compound, space group, system, theory, remark, calculated band gap E_g [eV], observed
GaScN₂, P4/mmm, -, optB88-vdW, -, 0.00, -
zinc-blende GaAs, F-43m, +1% uniaxial strain along [111], DFT-PBEsol, -, 0.35, unstrained GaAs (F-43m): band gap = 1.43 eV (bulk)
RbNbO3, Pm-3m, -, PBE0@PBE, -, 4.01, -
normal spinel dimagnesium titanate, -, -, PBE0, -, 6.98, -
WTa, Pm3̄m, -, DFT (LDA), -, 0.00, -
half-Heusler PdScSb, -, ε_biax = +1.5% in the (110) plane, DFT-PBE, -, 0.18, unstrained PdScSb (F-43m): band gap = 0.23 eV
BAl₃N₄, P4̄3m, pressurized to 4 GPa, DFT-PBEsol, -, 3.24, -
AgLuPF, R3m, pressurized to 8 GPa, HSE06@PBE, -, 1.24, -
BiP₃Se₂Te₄, Imm2, pressurized to 6 GPa, DFT-r2SCAN, -, 0.00, -
CoSc₃C₄, Immm, uniaxial strain ∥ [100]: -1%, DFT-r2SCAN, -, 0.00, "unstrained CoSc3C4 (Immm): band gap = 0 eV (a metal, no gap)"
NiFe₃P₄, Pm, uniaxial strain ∥ [100]: -1.5%, optB88-vdW, -, 0.00, -
α-MnS, Fm-3m, at 3 GPa, r2SCAN+rVV10, not the ground state, 0.00, -
GeSnS₄, -, nanosheet, DFT-PBEsol, -, 0.94, -
GaMnNi₂, Fm3̄m, uniaxial strain ∥ [111]: +1.5%, DFT-PBEsol, -, 0.00, "unstrained GaMnNi2 (phase not stated): band gap = 0 eV (metallic, no gap)"
SrZrO3, Pnma, +2.25% biaxial strain in the (001) plane, DFT (LDA), -, 3.49, -
Hg₃SSeTe, P3m1, ε_biax = +0.8% in the (0001) plane, revPBE, -, 0.00, -
karrooite (MgTi2O5), Cmcm, -2% biaxial strain in the (001) plane, GFN1-xTB (tight binding), -, 1.88, "unstrained MgTi2O5 (pseudobrookite, Cmcm): band gap = 3.4 eV"
Na₄Cs, Immm, -, DFT (LDA), -, 0.00, -
cubic SrTiO3, Pm-3m, +0.8% uniaxial strain along [111], PBE+U, -, 2.05, "unstrained SrTiO3 (perovskite, Pm-3m): band gap = 3.3 eV"
ZrHfO4, P-4m2, "+2% biaxial strain in the (001) plane, other dimensions held", WC, -, 3.88, -
carbon (C), Fd3̄m, ε_biax = +0.5% in the (111) plane, GW (G0W0 from PBE), -, 5.52, "unstrained C (diamond, Fd-3m): band gap = 5.5 eV (bulk)"
GaAlN2, Pmc21, -, PBE+D4, -, 3.06, -
Ag₂Li, P2/m, uniaxial strain ∥ [010]: +1.5%, DFT-PBE, -, 0.00, -
FeScBi₂O₆, R3, ε_biax = +2% in the (112̄0) plane, DFT-PBEsol, doubtful, 0.82, -
SnGeO4, Pmn21, +1.5% uniaxial strain along [100], GW (G0W0 from PBE), -, 1.90, -
zinc(II) sulfide (ZnS), P3m1, "(0001)-plane biaxial strain: +2.4%, cell clamped out of plane", rSCAN, -, 2.27, "unstrained ZnS (sphalerite, F-43m): band gap = 3.54 eV (298 K)"
rutile SnO2, P42/mnm, started as Pnnm, PBE0@PBE, -, 3.48, band gap = 3.6 eV (n-type)
MgAg₂GeS₄, Aem2, -, DFT-HSE06, -, 1.91, -
SnGe2SeTe2, P3m1, -0.75% biaxial strain in the (0001) plane, HSE06@PBE, -, 0.51, -
barium titanium oxide (BaTiO₃), Amm2, "(001)-plane biaxial strain: +3.6%, cell clamped out of plane", HSEsol, -, 3.65, BaTiO3 (P4mm): band gap = 3.3 eV (n-type)
β-tetrabromosilane, -, "(100)-plane biaxial strain: +1.5%, cell clamped out of plane", HSE06@PBE, -, 5.34, -
soda ash (Na₂CO₃), P6₃/mmc, -, HSE06@PBE, -, 4.95, -